First-principles data

## antifluorite Mg2Ge (space group Fm-3m)
MS2 results
calculated lowest direct band-gap energy E_dir: 1.469 eV
measured: smallest direct gap 1.64 eV (antifluorite, E0 transition at k = 0, tentative assignment, electroreflectance)

## La3Ge2N3O4 (space group I-4m2)
LAK results
calculated lowest direct band-gap energy E_dir: 1.587 eV

## SnGeSiN4 (space group Pm, monoclinic)
PBE+D3(BJ) results
calculated lowest direct band-gap energy E_dir: 1.526 eV

## La2LuAl3O9 (space group Cmmm, orthorhombic)
HSE06@PBE results
calculated lowest direct band-gap energy E_dir: 5.360 eV

## Sr2CaMoO6 (space group I4/m, tetragonal)
HSE06@PBE results
calculated lowest direct band-gap energy E_dir: 4.260 eV
measured: Sr2CaMoO6 (P21/c): optical gap 2.7 eV (at room temperature, from the onset of optical absorption)

## In2SeS (space group Pm, monoclinic), -1% uniaxial strain along [100]
revTPSS results
calculated lowest direct band-gap energy E_dir: 0.723 eV

## Sn2Ge2Se3Te (space group Pm, monoclinic), +0.75% biaxial strain in the (001) plane
DFT (PBE) results
calculated lowest direct band-gap energy E_dir: 0.567 eV

## GeSi5 (space group P3m1)
HSE06@PBE results
calculated lowest direct band-gap energy E_dir: 1.354 eV

## YAlO3 (space group R-3c, rhombohedral)
rev-vdW-DF2 results
calculated lowest direct band-gap energy E_dir: 5.180 eV

## H2CdO2 (space group P-3m1, trigonal), -2.4% biaxial strain in the (0001) plane
HSE06@PBE results
calculated lowest direct band-gap energy E_dir: 3.711 eV

## Mo2SSeTe2 (space group P3m1), +2% biaxial strain in the (0001) plane, other dimensions held
PBE0 results
remark: doubtful
calculated lowest direct band-gap energy E_dir: 0.918 eV

## KNaMg2As2 (space group P4mm, tetragonal), -1.5% biaxial strain in the (100) plane
HSE03 results
calculated lowest direct band-gap energy E_dir: 1.564 eV

## Ge3N4 (space group P31c, trigonal)
DFT-LDA results
calculated lowest direct band-gap energy E_dir: 2.487 eV

## TiSiO4 (space group C2), +2% biaxial strain in the (001) plane
RPBE results
calculated lowest direct band-gap energy E_dir: 3.808 eV

## Bi3SbTe6 (space group R3m, rhombohedral)
PBE+D3(BJ) results
calculated lowest direct band-gap energy E_dir: 0.164 eV

## PbFCl-type BaFBr
GLLB-SC results
calculated lowest direct band-gap energy E_dir: 8.260 eV
measured: band gap 8.3 eV (excitation spectrum threshold)

## cubic ScPb2TaO6
DFT (r2SCAN) results
calculated lowest direct band-gap energy E_dir: 3.041 eV

## 2H-MoTe2, +1% biaxial strain in the (0001) plane
GW (G0W0 from LDA) results
calculated lowest direct band-gap energy E_dir: 1.273 eV
measured: MoTe2 (P63/mmc): smallest direct gap 1.06 eV (roughly, as the A exciton's energy, at an unstated temperature, by spectroscopic ellipsometry, on exfoliated multilayer flakes)

## wurtzite MgO, +2.25% biaxial strain in the (0001) plane
DFT (PBE) results
calculated lowest direct band-gap energy E_dir: 3.170 eV
measured: unstrained MgO (rock salt, Fm-3m): band gap 7.7 eV

## HfTiSSe3 (space group P3m1)
LAK results
remark: doubtful: the gap is so narrow that the bands may be crossed or inverted
calculated lowest direct band-gap energy E_dir: 0.440 eV

## WSSe (space group P-3m1, trigonal)
DFT (r2SCAN) results
calculated lowest direct band-gap energy E_dir: 1.837 eV
measured: WSSe (alloy, P63/mmc): optical gap 1.77 eV (1 layer, micro-photoluminescence peak)

## W3MoO12 (space group Pmm2, orthorhombic), +2.25% biaxial strain in the (001) plane, other dimensions held
HSE06@PBE results
calculated lowest direct band-gap energy E_dir: 1.911 eV

## InTe, freestanding sheet
DFT (r2SCAN) results
calculated lowest direct band-gap energy E_dir: 2.030 eV

## AgBiO2 (space group C2/m, monoclinic), +2.4% uniaxial strain along [001]
HSE06@PBE results
calculated lowest direct band-gap energy E_dir: 3.119 eV

## CuAu-ordered Ga2PAs (space group P-4m2)
hybrid DFT (HSE06) results
calculated lowest direct band-gap energy E_dir: 1.999 eV
measured: GaP0.5As0.5 (alloy, F-43m): smallest direct gap 2.04 eV (polycrystal, 1e+17 carriers per cm³, 300 K, electroreflectance)

## 6H-ZnS
DFT (PBE) results
calculated lowest direct band-gap energy E_dir: 2.040 eV
measured: band gap 3.84 eV (6H)

## Al3AsSb2 (space group P3m1, trigonal), -3% biaxial strain in the (10-10) plane
PBE0@PBE results
calculated lowest direct band-gap energy E_dir: 1.551 eV

## CdZnS2 (space group P-4m2), -3% biaxial strain in the (001) plane
hybrid DFT (HSE06) results
calculated lowest direct band-gap energy E_dir: 2.104 eV

## In5P2As3 (space group R3m, rhombohedral)
HSEsol results
calculated lowest direct band-gap energy E_dir: 0.654 eV
measured: In5P2As3 (alloy, F-43m): band gap 0.79 eV (film, 77 K, photoluminescence)

## WS2, freestanding sheet, +1% biaxial strain in its plane
WC results
calculated lowest direct band-gap energy E_dir: 1.768 eV

## GeSSe, freestanding sheet
HSEsol results
calculated lowest direct band-gap energy E_dir: 1.368 eV

## w-BN (space group P63mc), -3% uniaxial strain along [0001]
DFT (PBE) results
calculated lowest direct band-gap energy E_dir: 8.118 eV
measured: BN (hexagonal (h-BN), P63/mmc): smallest direct gap 6.4 eV (film, 300 K, photocurrent spectroscopy)